Computed values

According to GGA-PBEsol, Mg2PdGa3 intermetallic (space group Pmm2) has a bulk elastic modulus of 69 GPa.

According to GGA-PBEsol, CdCu2GeS3Se (space group Cm) has a G_Hill of 28.05 GPa, a Young's modulus (Voigt–Reuss–Hill average) of 74.99 GPa, a max. Γ phonon freq. (computed cell) of 359.2 cm^-1, a Poisson's ratio from the Hill-averaged bulk and shear moduli of 0.337, a longitudinal acoustic velocity (polycrystalline average) of 4.758 km s⁻¹ and a transverse sound velocity vt of the polycrystalline aggregate of 2.362 km s⁻¹.

According to GGA-PBEsol, TaNbCN (space group P63mc) (remark: without LO-TO splitting) has a maximum zone-center phonon frequency (no LO-TO splitting) of 738 cm^-1.

According to EAM (force field), Ta2FeCoPt4 intermetallic (space group Cmmm) has a mean atomic volume of 14 Å3/atom.

According to GGA-PBEsol, Cd3MgSSe3 (space group R3m) (biaxially strained by +1% in the (0001) plane) has a calculated Eg^dir of 0.842 eV.

According to HSE, MnCo2Ni2 (space group C2/m) (remark: doubtful) has a max. Γ phonon freq. (computed cell) of 265.9 cm^-1.

According to LDA, Cu6S2Se (space group I4/mmm) has a mean atomic volume of 14 Å3/atom.

According to HSE, MnCuZn6 intermetallic (space group P4/mmm) has a minimum optical phonon frequency ω_min at the Γ point (imaginary modes negative) of 72.15 cm^-1.

At the HSE level, chalcopyrite silver aluminum diselenide (+2% axial strain in the [001] direction) (remark: without LO-TO splitting) shows a maximum zone-center phonon frequency (no LO-TO splitting) of 360 cm^-1.

According to MACE-MPA-0 (machine-learned potential), Li2GaVO4 (space group I-4) has a bulk elastic modulus of 79 GPa.

At the rigid-ion Morse (force field) level, wurtzite ZnO (space group P63mc) (remark: without LO-TO splitting) shows a maximum zone-center phonon frequency (no LO-TO splitting) of 658 cm^-1. In experiments on it, the highest zone-centre phonon is 551.7 cm⁻¹ (single crystal, 10 K, inelastic neutron scattering).

According to r²SCAN, MgCd2BeTe4 (space group Pm) has a me* of 0.15 m_e.

According to DD-r2SCANH, SSeSr2 (space group R-3m) has a calculated bandgap energy of 3.8 eV.

At the GGA-PBEsol level, AsNbP2Ta2 (space group Amm2) shows a longitudinal acoustic velocity (polycrystalline average) of 5.988 km s⁻¹, a transverse sound velocity vt of the polycrystalline aggregate of 3.490 km s⁻¹ and a Debye temperature from elastic constants of 457.2 K.

According to GGA-PBEsol, AlAs4B2Ga (space group Cm) (using the GaAlB2P4 cell parameters) (remark: doubtful: the gap is so narrow that the bands may be crossed or inverted) has a calculated bandgap energy of 0.1 eV.

According to PET-MAD-S 1.6 (machine-learned potential), In5Al3Sb8 (space group R3m) (remark: without LO-TO splitting) has a maximum zone-center phonon frequency (no LO-TO splitting) of 315 cm^-1.